How well do first-principles methods describe C9H7N5 (P-1)?

Volume: calculated: PET-OMAD-S+D3(BJ) (machine-learned potential) 9.687 Å³/atom; rVV10 9.948 Å³/atom; r2SCAN+D3(BJ) 9.951 Å³/atom; r2SCAN+D3(BJ)-ATM 10.07 Å³/atom; HSE06+D3 10.27 Å³/atom; r2SCAN+rVV10 9.83 Å³/atom | lab: 10.68 Å³/atom (293 K, diffraction)